First-principles data

Compound, Space group, System, Theory, Remark, Result, experiment
K3NO3, "P-421m, #113", -, r2SCAN+rVV10, -, ΔH_f -1.11 eV per atom, -
CsHPt, "Cmcm, #63", -, r²SCAN, -, computed E_g 0.92 eV, -
Cr2F3Li7O6, "C2/m, #12", -, "a learned potential, quasi-harmonic to first order, on a structure that the potential relaxed and DFT didn't", -, orientationally averaged coefficient of linear thermal expansion α at 300 K from a machine-learned interatomic potential 21.6 ×10⁻⁶ K⁻¹; average Grüneisen parameter at 300 K from a machine-learning potential 1.66; thermal pressure coefficient at 300 K from a machine-learning potential 6.31 MPa/K, -
Zr2PbH, I4/mcm, -, "phonons alone in PBEsol, at 300 K", -, electron mean free path λ (300 K) 4.0 nm, -
Ti2TaRu3, P-3m1, -, GGA-PBEsol, -, mass density 11.00 g/cm³; DOS at E_F 0.50 per eV per atom, -
Cd2Cs2SbSn, "P4mm, #99", -, r²SCAN, -, volume per atom 37.2 Å³/atom, -
CsSbTe3Zn, "Cmcm, #63", -, r2SCAN+rVV10, -, ΔH_f -0.62 eV per atom, -
N2SrTi, "P4/nmm, #129", -, HSE, -, computed E_g 1.96 eV, "band gap = 1.63 eV (polycrystal, optical absorption edge)"
Al2C2Y, "P-3m1, #164", -, r²SCAN, -, volume per atom 12.8 Å³/atom, -
Ba2Pd4SSb2, "P-3m1, #164", "wavelength: 633, thickness: 10", GGA-PBEsol, -, chroma C* 12; α_sol (flat surface) 50 %; luminous transmittance in daylight (10 nm film) 52 %; spectral bandwidth of optical hyperbolicity 0.11 eV; ΔR between polarizations at 633 nm 10 points; average C_abs/V of a small sphere in water (λ = 400–700 nm) 25.3 μm² per μm³, -
PtGaAl, P42/mmc, -, r²SCAN, -, spectral bandwidth of optical hyperbolicity 0.00 eV; chroma C* 35; color coordinate L* 93; CIE a* -9; b* value 34; minimum plasma frequency over polarization directions 7.99 eV, -
rock-salt ZrC, Fm-3m, -, "phonons alone in r2SCAN, at 300 K", -, electron MFP at 300 K from r²SCAN 21.1 nm, -
InNaTe2, "I-42d, #122", -, HSE, -, computed E_g 2.12 eV, -
Ca2SnSe4, Cmmm, -, HSE, -, computed E_g 1.19 eV, -
Cs2PoSSe, "Imm2, #44", -, r²SCAN, -, mass density 5.24 g/cm³; E_hull (compound itself excluded from the hull) 2 meV/atom; energy of cohesion 2.81 eV per atom, -
Br2Pb2Se, "P-3m1, #164", carriers: electrons, "PBEsol, with the gap widened to HSE06's", -, electronic part of the relative permittivity after widening the bandgap to that of HSE06 6.8; ε_static (E_g widened to the HSE06 value) 38.8, -
HgInSbTe, "Pmm2, #25", -, GGA-PBEsol, -, fully quasi-harmonic average linear thermal expansivity at 300 K using the PBEsol functional 6.8 ×10⁻⁶ K⁻¹; proportion of the expansion from γ > 0 modes offset by γ < 0 modes at 300 K in PBEsol 38 %, -
Ni3Rb2S4, "Fmmm, #69", -, r²SCAN, without LO-TO splitting, highest phonon wavenumber at q = 0 (without LO–TO splitting) 376 cm-1, -
LaOSbZn, "P4/nmm, #129", -, r²SCAN, -, volume per atom 21.5 Å³/atom, -
MoNb2Ti3, "P3m1, #156", -, r²SCAN, the magnetic order is undecided, net magnetic moment μ 0.06 Bohr magnetons per atom, -
Cs2Hg3Se4, "C222, #21", -, r2SCAN+rVV10, -, electron density-of-states effective mass 0.17 m_0; minimum directional electron effective mass 0.14 m_0; maximum directional electron effective mass 0.20 m_0; splitting between the lowest and next conduction bands at the conduction band minimum 1.14 eV; hole DOS mass 0.80 m_0; effective hole mass m_h* along the direction of smallest mass 0.22 m_0, -
vacancy-ordered double perovskite Rb2PdCl6, Fm-3m, -, r2SCAN's bands with HSE06's correction to the gap (with spin-orbit coupling), -, computed band gap (+) or band overlap (−) with spin–orbit coupling 2.26 eV, -
BaPb4Tl4, "I4/mmm, #139", -, r2SCAN+rVV10, -, spectral bandwidth of optical hyperbolicity 0.00 eV; chroma C* 1; color coordinate L* 88; CIE a* 0.00; b* value -1; minimum plasma frequency over polarization directions 3.60 eV, -
AlF6Lu, "R-3, #148", -, r2SCAN+rVV10, -, mass density 5.09 g/cm³; E_hull (compound itself excluded from the hull) 51 meV/atom; energy of cohesion 5.84 eV per atom, -